lanthanum-doped Hf₀.₅Zr₀.₅O₂ in the polar Pca2_1 phase, La on 6.25% of cation sites with compensating V_O on 1.56% of O sites, (111) film at +2% biaxial strain, one quasi-random Hf15Zr15La2O63 cell by PBEsol (remark: not checked against measurements) → lattice constant a 5.312 Å, lattice constant b 5.104 Å, lattice constant c 5.133 Å
Ga-doped rutile TiO₂ with 2 Ga replacing Ti and 1 O vacancy per 8 formula units, lowest arrangement found, (101) film clamped to the lattice of IrO2, space group P1, the ideal rutile cell's axes by r2SCAN+rVV10 (remark: not checked against measurements; for one orientation of the dopants) → lattice constant a 4.620 Å, lattice constant b 4.475 Å, lattice constant c 2.985 Å, volume per formula unit 30.84 Å³, largest deviation of a cell angle from 90° 1.7 degrees
rutile cell of 8 TiO₂ formula units in which 1 Er and 1 Ta occupy Ti sites, lowest arrangement found, stress-free, space group Cm, the ideal rutile cell's axes a ≤ b by PBEsol (remark: not checked against measurements) → lattice constant a 4.692 Å, lattice constant b 4.692 Å, lattice constant c 3.020 Å, volume per formula unit 33.22 Å³, largest deviation of a cell angle from 90° 1.8 degrees
hexagonal CaCu₅ (space group P6/mmm) by r2SCAN → lattice constant a 5.048 Å, lattice constant c 4.002 Å [experiment: a = 5.092, c = 4.086 Å (CaCu5 type, at 83.1 at.% Cu)]
polar o-phase ZrO₂ with Ce on 12.5% of cation sites, the dopants occupying neighbouring cation planes one after another, perpendicular to the Pca2_1 c axis, stress-free, Zr28Ce4O64 cell by r2SCAN+rVV10 → lattice constant a 5.305 Å, lattice constant b 5.118 Å, lattice constant c 5.138 Å
tetragonal La₇Ni₁₆ (space group I4̄2m) by r2SCAN → lattice constant a 7.268 Å, lattice constant c 14.379 Å [experiment: a = 7.355, c = 14.51 Å (diffraction)]
bulk hcp Re, stress-free by r2SCAN+rVV10 (remark: not checked against measurements) → lattice constant a 2.756 Å, lattice constant c 4.456 Å
orthorhombic Pca2_1 Hf₀.₅Zr₀.₅O₂ with Al and Si on 6.25% and 3.12% of the cation sites and compensating V_O on 1.56% of the O sites, stress-free, one quasi-random Zr15Hf14Al2SiO63 cell by HSE06 (remark: not checked against measurements; the polar phase is strongly distorted) → lattice constant a 5.265 Å, lattice constant b 4.995 Å, lattice constant c 5.049 Å
w-GaN:Sc with Sc at 33.3% of cation sites, filling adjacent (0001) cation layers successively, stress-free, Ga32Sc16N48 cell by r2SCAN → lattice constant a 3.286 Å, lattice constant c 5.292 Å
zinc-blende-type Al₀.₆₇Sc₀.₃₃N alloyed with La at a cation fraction of 16.7%, stress-free, one quasi-random Al24Sc16La8N48 cell by r2SCAN+rVV10 (remark: not checked against measurements) → lattice constant a 4.713 Å
tetragonal CaNiN (space group P4₂/mmc) by r2SCAN → lattice constant a 3.528 Å, lattice constant c 7.0354 Å [experiment: a = 3.581, c = 7.01 Å (powder X-ray diffraction)]
polar o-HfO₂ with 25% of the cations replaced by Ti, stress-free, one quasi-random Hf24Ti8O64 cell by LDA (remark: not checked against measurements) → lattice constant a 5.128 Å, lattice constant b 4.897 Å, lattice constant c 4.936 Å
AlN (wurtzite), La content 33.3% of cation sites, (0001) film at +2% biaxial strain, one quasi-random Al32La16N48 cell by PBEsol (remark: not checked against measurements) → lattice constant a 3.444 Å, lattice constant c 5.292 Å
Ca-Ge co-doped h-BN-like AlN (8.33% Ca, 8.33% Ge of cation sites), constrained to be planar, stress-free, one quasi-random Al40Ca4Ge4N48 cell by LDA (remark: not checked against measurements) → lattice constant a 3.337 Å, lattice constant c 4.184 Å
Mg-doped wurtzite AlN with 6.25% cation substitution and compensating N vacancies on 2.08% of N sites, stress-free, one quasi-random Al45Mg3N47 cell by r2SCAN+rVV10 (remark: not checked against measurements) → lattice constant a 3.129 Å, lattice constant c 4.988 Å
GaN (wurtzite), Y content 33.3% of cation sites, stress-free, one quasi-random Ga32Y16N48 cell by r2SCAN (remark: not checked against measurements) → lattice constant a 3.405 Å, lattice constant c 5.314 Å
Al₀.₆₇Sc₀.₃₃N (wurtzite), Y content 8.33% of cation sites, (0001) film at +2% biaxial strain, one quasi-random Al28Sc16Y4N48 cell by r2SCAN (remark: not checked against measurements) → lattice constant a 3.395 Å, lattice constant c 4.900 Å
layered hexagonal GaN alloyed with Sc (16.7% of the cation sublattice), flat layers imposed, clamped to the wurtzite phase's (0001) plane at -2% biaxial strain, one quasi-random Ga40Sc8N48 cell by LDA (remark: not checked against measurements) → lattice constant a 3.144 Å, lattice constant c 5.253 Å
anatase TiO2 with 1 Sn for Ti in 8 formula units, (101) film at 0% biaxial strain, space group P-42m, the ideal anatase cell's axes by PBEsol (remark: not checked against measurements) → lattice constant a 3.787 Å, lattice constant b 3.787 Å, lattice constant c 9.752 Å, volume per formula unit 34.97 Å³
Zn-Nb co-doped h-BN-like GaN (4.17% Zn, 2.08% Nb of cation sites), constrained to be planar, stress-free, one quasi-random Ga45Zn2NbN48 cell by r2SCAN+rVV10 (remark: not checked against measurements) → lattice constant a 3.308 Å, lattice constant c 4.719 Å
zinc-blende-type GaN alloyed with Lu at a cation fraction of 33.3%, stress-free, one quasi-random Ga32Lu16N48 cell by r2SCAN (remark: not checked against measurements) → lattice constant a 4.701 Å
dysprosium-doped ZrO₂ in the polar Pca2_1 phase, Dy on 18.8% of cation sites with compensating V_O on 4.69% of O sites, stress-free, one quasi-random Zr26Dy6O61 cell by HSE06 (remark: not checked against measurements; the polar phase is strongly distorted; a more distorted form of the stress-free polar phase is lower) → lattice constant a 5.251 Å, lattice constant b 5.131 Å, lattice constant c 5.166 Å
layered h-Al₀.₆₇Sc₀.₃₃N (constrained flat) with 6.25 cat.% Be and charge-compensating nitrogen vacancies (2.08% of N sites), stress-free, one quasi-random Al29Sc16Be3N47 cell by LDA (remark: not checked against measurements) → lattice constant a 3.392 Å, lattice constant c 4.233 Å
perovskite-structured SrTiO₃, (111) film clamped to the lattice of BaSnO3, space group Cc, pseudocubic axes a ≤ b ≤ c by r2SCAN+rVV10 (remark: not checked against measurements) → lattice constant a 4.011 Å, lattice constant b 4.029 Å, lattice constant c 4.029 Å, volume per formula unit 64.87 Å³, mean bond angle at the anions that join octahedra 167.0 degrees, largest deviation of a cell angle from 90° 2.9 degrees
orthorhombic Pca2_1 ZrO₂ with Gd and Ce on 6.25% and 3.12% of the cation sites and compensating V_O on 1.56% of the O sites, stress-free, one quasi-random Zr29Gd2CeO63 cell by HSE06 (remark: not checked against measurements) → lattice constant a 5.289 Å, lattice constant b 5.092 Å, lattice constant c 5.128 Å
wurtzite GaN co-doped with Zn (16.7% of cation sites) and Si (16.7% of cation sites), (0001) film at 0% biaxial strain, one quasi-random Ga32Zn8Si8N48 cell by r2SCAN (remark: not checked against measurements) → lattice constant a 3.155 Å, lattice constant c 5.138 Å
Al₀.₆₇Sc₀.₃₃N (wurtzite), La content 16.7% of cation sites, (0001) film at -1% biaxial strain, one quasi-random Al24Sc16La8N48 cell by PBEsol (remark: not checked against measurements) → lattice constant a 3.385 Å, lattice constant c 5.193 Å
polar orthorhombic (Pca21) ZrO2 with Er on 6.25% of the cation sites and compensating vacancies on 1.56% of the O sites, (111) film at 0% biaxial strain, one quasi-random Zr30Er2O63 cell by PBEsol (remark: not checked against measurements) → lattice constant a 5.260 Å, lattice constant b 5.065 Å, lattice constant c 5.104 Å
zinc-blende-type AlN alloyed with In at a cation fraction of 16.7%, stress-free, one quasi-random Al40In8N48 cell by PBEsol (remark: not checked against measurements) → lattice constant a 4.473 Å
wurtzite GaN co-doped with Mg (8.33% of cation sites) and Sn (8.33% of cation sites), stress-free, one quasi-random Ga40Mg4Sn4N48 cell by r2SCAN (remark: not checked against measurements) → lattice constant a 3.226 Å, lattice constant c 5.233 Å
wurtzite AlN co-doped with Sr (4.17% of cation sites) and Zr (4.17% of cation sites), stress-free, one quasi-random Al44Sr2Zr2N48 cell by r2SCAN (remark: not checked against measurements) → lattice constant a 3.166 Å, lattice constant c 5.032 Å
N-doped anatase TiO₂ (2 N on O sites and 1 O vacancy per 8 formula units), lowest arrangement found, stress-free, space group C2/m, the ideal anatase cell's axes a ≤ b by r2SCAN+rVV10 (remark: not checked against measurements) → lattice constant a 3.718 Å, lattice constant b 3.880 Å, lattice constant c 9.866 Å, volume per formula unit 35.55 Å³, largest deviation of a cell angle from 90° 2.1 degrees